Simulation summary

G0W0 from r2SCAN predicts that Na3Zr2ClO6 (space group Cm) (start: r²SCAN) has a least direct gap by G0W0 from r2SCAN of 5.66 eV and an excess of the least direct gap over the band gap by G0W0 from r2SCAN of 0.04 eV.

r²SCAN predicts that Mn3Ni2Be20Al5 (space group Cmc21) has a density of 3.60 g/cm³, an energy above competing phases of -17 meV/atom, a cohesive energy of 4.01 eV/atom and a states at Fermi level of 0.20 per eV per atom.

r²SCAN predicts that BaV3NS4 (space group C2/m) has a density of 4.20 g/cm³, an energy above competing phases of 73 meV/atom, a cohesive energy of 5.11 eV/atom and a states at Fermi level of 0.10 per eV per atom.

GGA-PBEsol gives tetragonal Ba122 (space group I4/mmm) a bulk modulus of 76 GPa. When it is measured, the bulk modulus is 65.7 GPa (tetragonal ThCr2Si2-type, 300 K, high-pressure synchrotron powder XRD).